First-principles data

Mg3Se2Te (space group I-4m2, tetragonal) by GGA-PBEsol => atomic volume 28.4 Å³ per atom
C4Hf3Nb (space group Pmmm, orthorhombic) by DFT-LDA => atomic volume 11.7 Å³ per atom
AgBC4N4 (space group P-43m, cubic), uniaxial strain ε = +2.25% along [111] by PET-MAD-S 1.6+D3(BJ) (machine-learned potential) => atomic volume 18.6 Å³ per atom
AlAu2Mg (space group Fm-3m, cubic) by PET-OMAD-S (machine-learned potential) => atomic volume 16.5 Å³ per atom
AsTi6 (space group P-31m, trigonal) by DFT-LDA => atomic volume 17.4 Å³ per atom
T′-La2CuO4 (space group I4/mmm), +3% biaxial strain in the (110) plane by r2SCAN meta-GGA => atomic volume 15.0 Å³ per atom; vs lab value: unstrained La2CuO4 (Cmce): volume = 13.58 Å³/atom (diffraction)
Li2MgSe4Si (space group I-4, tetragonal) by HSE06 hybrid DFT => atomic volume 23.8 Å³ per atom
Hg2Mg2Se3Te (space group P3m1, trigonal) by SevenNet-l3i5+D3(BJ) (machine-learned potential) => atomic volume 29.4 Å³ per atom
Ti2Ru3PtAl2 (space group P4/mmm) by GGA-PBEsol => atomic volume 13.9 Å³ per atom
ScInS2 (space group R3m), -3.6% biaxial strain in the (0001) plane by BLYP => atomic volume 23.5 Å³ per atom
Mo7Ti (space group P4/mmm, tetragonal), (001) plane strained biaxially by -1% by r2SCAN+rVV10 => atomic volume 15.3 Å³ per atom
AsCuNa2 (space group Cmcm, orthorhombic), uniaxial strain ε = -1% along [001] by r2SCAN meta-GGA => atomic volume 20.6 Å³ per atom